- Ba2Li2PAs (#187): PBEsol lowest optical phonon at the zone centre (negative if imaginary) 62.64 cm⁻¹
- SnGeSe4 (C2/m), +1.5% biaxial strain in the (100) plane: optB88-vdW lowest optical phonon at the zone centre (negative if imaginary) 56.99 cm⁻¹
- CuZn2As (#225): PBEsol lowest optical phonon at the zone centre (negative if imaginary) 69.81 cm⁻¹
- zircon-type LuPO4: r²SCAN lowest optical phonon at the zone centre (negative if imaginary) 119.8 cm⁻¹, mean lattice thermal conductivity at 300 K 14.99 W/(m K), lattice thermal conductivity across the c axis at 300 K 13.66 W/(m K), lattice thermal conductivity along the c axis at 300 K 17.65 W/(m K), mean lattice thermal conductivity at 300 K with a single isotope of each element 15.01 W/(m K); vs measured: thermal conductivity 11.97 W/(m K) (polycrystal, 98% dense, 293 K, from thermal diffusivity and specific heat)
- C2N2 (#61), at 3 GPa: rVV10 lowest optical phonon at the zone centre (negative if imaginary) 65.31 cm⁻¹
- Sb2Ga2PAs3 (#25): PET-OMAD-S (machine-learned potential) lowest optical phonon at the zone centre (negative if imaginary) -60.87 cm⁻¹
- ZnPtSr (#194), in the unit cell of BaPtZn: r²SCAN lowest optical phonon at the zone centre (negative if imaginary) 43.35 cm⁻¹, resistivity from phonons at 300 K (in the basal plane) 9.896 μΩ cm, resistivity from phonons at 300 K (along c) 19.90 μΩ cm, electron-phonon coupling constant λ 0.264, electrons' mean free path at 300 K 14.90 nm
- HgLiKS2 (#119): PET-MAD-S 1.6 (machine-learned potential) lowest optical phonon at the zone centre (negative if imaginary) 52.49 cm⁻¹
- GaIn3As3Sb (#160): MACE-MPA-0 (machine-learned potential) lowest optical phonon at the zone centre (negative if imaginary) 33.15 cm⁻¹
- InGa2P3 (I-4m2), +2.4% biaxial strain in the (001) plane: GFN1-xTB (tight binding) lowest optical phonon at the zone centre (negative if imaginary) 69.48 cm⁻¹
- PtRh2Cu (#119): PBEsol lowest optical phonon at the zone centre (negative if imaginary) 159.4 cm⁻¹, resistivity from phonons at 300 K (in the basal plane) 6.470 μΩ cm, resistivity from phonons at 300 K (along c) 18.74 μΩ cm, electron-phonon coupling constant λ 0.168, electrons' mean free path at 300 K 13.82 nm
- NbNiSn (F-43m), at 4.5 GPa: r²SCAN lowest optical phonon at the zone centre (negative if imaginary) 203.2 cm⁻¹
- Al4CoRu2 (#166): PBEsol lowest optical phonon at the zone centre (negative if imaginary) 105.2 cm⁻¹
- SrW2Si2C (P4/mmm): PBEsol lowest optical phonon at the zone centre (negative if imaginary) 129.8 cm⁻¹, resistivity from phonons at 300 K (in the basal plane) 31.35 μΩ cm, resistivity from phonons at 300 K (along c) 115.6 μΩ cm, electron-phonon coupling constant λ 0.548, electrons' mean free path at 300 K 4.540 nm
- TiAl3-type Pd3Ta, +1.5% isotropic strain within the (001) plane: HSE06 lowest optical phonon at the zone centre (negative if imaginary) 112.4 cm⁻¹
- InSc2YN (#123), uniaxial strain ∥ [110]: +0.75%: PET-OMAD-S (machine-learned potential) lowest optical phonon at the zone centre (negative if imaginary) 111.7 cm⁻¹
- AuTa4 (#87), -1% isotropic strain within the (110) plane: EAM (force field) lowest optical phonon at the zone centre (negative if imaginary) 89.02 cm⁻¹
- Pd8Re (#139): MACE-MPA-0 (machine-learned potential) lowest optical phonon at the zone centre (negative if imaginary) 87.14 cm⁻¹
- Ga2PdCuTi2 (#187): PBEsol lowest optical phonon at the zone centre (negative if imaginary) 96.58 cm⁻¹, resistivity from phonons at 300 K (in the basal plane) 91.43 μΩ cm, resistivity from phonons at 300 K (along c) 17.32 μΩ cm, electron-phonon coupling constant λ 0.574, electrons' mean free path at 300 K 2.729 nm
- PdPtZrY (#216): PBEsol lowest optical phonon at the zone centre (negative if imaginary) 49.90 cm⁻¹
- TiCu2Ag2Te4 (#121), +1.5% biaxial strain parallel to (001), zero out-of-plane strain: PBEsol lowest optical phonon at the zone centre (negative if imaginary) 47.97 cm⁻¹
- LaBaS2F (#129), -1% isotropic strain within the (100) plane: revPBE0 lowest optical phonon at the zone centre (negative if imaginary) 12.61 cm⁻¹
- YCa2S3 (#164): PBEsol lowest optical phonon at the zone centre (negative if imaginary) 121.1 cm⁻¹
- SnMgSe3 (#148): PBEsol lowest optical phonon at the zone centre (negative if imaginary) 59.40 cm⁻¹
- TiTeSe4 (#12): rVV10 lowest optical phonon at the zone centre (negative if imaginary) -74.59 cm⁻¹
- InAg2BS4 (#82), +1% isotropic strain within the (001) plane: r²SCAN+D3(BJ) lowest optical phonon at the zone centre (negative if imaginary) 23.54 cm⁻¹, mean electronic relative permittivity 6.813, long-wavelength refractive index (mean over directions) 2.610
- HgBe3S3Se (#156): PBEsol lowest optical phonon at the zone centre (negative if imaginary) 38.99 cm⁻¹
- AgCo3Ru2 (#123): PBEsol (remark: doubtful) lowest optical phonon at the zone centre (negative if imaginary) 95.57 cm⁻¹
- InHg2KSe4 (#23): r²SCAN lowest optical phonon at the zone centre (negative if imaginary) 35.86 cm⁻¹, mean electronic relative permittivity 5.796, long-wavelength refractive index (mean over directions) 2.407
- TiW3 (Immm), on the lattice of TiCr3: r²SCAN lowest optical phonon at the zone centre (negative if imaginary) 188.7 cm⁻¹
- Zn2Cd3STe4 (#8): Stillinger-Weber (force field) lowest optical phonon at the zone centre (negative if imaginary) 57.51 cm⁻¹
- C54 TiGe2 (#70), +0.5% isotropic strain within the (001) plane: HSE06 lowest optical phonon at the zone centre (negative if imaginary) 93.65 cm⁻¹